Simulation summary

DFT (r2SCAN) run on AsGeNi4 in Pnma, No. 62 finished: mean atomic volume = 11.9 Å³/atom
DFT (r2SCAN) run on MoRu7 in P-6m2, No. 187, interstitial Li (Li_i) finished: E_bind (single Li interstitial) = -4.09 eV, intercalation voltage for one added Li atom = -4.09 V, volume occupied by a single inserted Li atom = 9.7 Å³, M_tot(host cell + one Li atom) − M_tot(host cell) = 0.00 μB
hybrid DFT (HSE06) run on cubic antiperovskite BiNSr3 finished: calculated band gap = 0.94 eV; vs experimental value: band gap 0.89 eV (powder, diffuse reflectance)
DFT (r2SCAN) run on Ag2Mg9Sr in I41/amd, No. 141 finished: mean atomic volume = 23.3 Å³/atom
DFT (r2SCAN) run on InMg2O6Ta in R3, No. 146 finished: bulk modulus K = 169 GPa
DFT (r2SCAN) run on GaV7 in F4132, No. 210 finished: E_f = -0.15 eV/atom
r2SCAN+rVV10 run on Cu5P7Sm4 in I-42m, No. 121 (remark: 4f levels left out) finished: calculated band gap = 0.00 eV
DFT (r2SCAN) run on CdTiNb2O8 in P2 finished: E_f = -2.75 eV/atom
r2SCANh run on O48SnW12Zn11 in C2, No. 5 finished: calculated band gap = 1.64 eV
DFT (r2SCAN) run on Cu4Ge2Tm in P42/mnm, No. 136 finished: mean atomic volume = 14.8 Å³/atom
DFT (r2SCAN) run on C2CdSc3 in P63/mmc, No. 194, (0001) surface (remark: on the Sc side of (0001), nearest to Sc) finished: r2SCAN H2(g) dissociative chemisorption barrier = 0.183 eV, ETS for H2 dissociation in r2SCAN = 0.18 eV
DFT (r2SCAN) run on O4RuTa in C2/m, No. 12, spin-paired calculation finished: E_f = -2.12 eV/atom
r2SCAN+U run on Mn6NaO24P7 in P21/m, No. 11 finished: crystallographic density Dx = 3.52 g/cm3, formation energy ΔEcp relative to the most competing phases = -3 meV/atom
r2SCAN+U run on CaMn4O8 in P-1, No. 2 finished: bulk modulus K = 96 GPa
the study of doping limits (r2SCAN, against HSE06's band edges) run on AgIn2SbTe2 in I-4m2, No. 119 finished: n-type doping limit below the CBM = -0.41 eV, p-type dopability limit above the valence band edge = 0.17 eV, lower of the n-type and p-type doping limits = -0.41 eV
DFT (r2SCAN) run on B2O5SrZn in P-1, No. 2 finished: E_f = -2.56 eV/atom
DFT (r2SCAN) run on CdO3Sn in Pnma, No. 62, neutral Cd-site vacancy (V_Cd) finished: change in net magnetic moment per vacancy = 2 μB
r2SCAN+rVV10 run on Ba2IrO4 in I4/mmm (remark: the magnetic order is undecided) finished: largest atomic magnetic moment = 0.24 μB, μ_0M_s = 0.00 T, spin polarization ratio at the Fermi energy (absolute value) = 0.00 %, E(lowest non-FM order) − E(FM) = -2 meV per magnetic atom; vs experimental value: ordered moment 0.34 μB (for Ir, muon spin rotation)
HSE06, as a correction to r2SCAN+rVV10 run on K3O8V3 in P-3m1, No. 164, (0001) surface (remark: the crystal distorts in a learned potential) finished: ionisation energy calculated with HSE06 = 5.26 eV, E_vac − E_CBM (HSE06, most stable face) = 2.52 eV
r2SCAN+rVV10 run on O5S2Ti2Y2 in I4/mmm, No. 139 finished: mean atomic volume = 14.7 Å³/atom
r2SCAN+rVV10 run on Ca3PbSe4 in R-3m, No. 166 finished: mean atomic volume = 26.7 Å³/atom
r2SCAN+rVV10 run on Ti7VN8 in Fm-3m finished: bulk modulus K = 295 GPa
DFT (r2SCAN) run on YbAl3(BO3)4 in R32 finished: bulk modulus K = 205 GPa
DFT (r2SCAN) run on Au2HgS2Se2Si in C2, No. 5, (100) surface (remark: on (100), next to Au) finished: r2SCAN H2(g) dissociative chemisorption barrier = 0.947 eV, r2SCAN energy of H2 fragments coadsorbed on neighboring sites = 0.69 eV, ETS for H2 dissociation in r2SCAN = 0.95 eV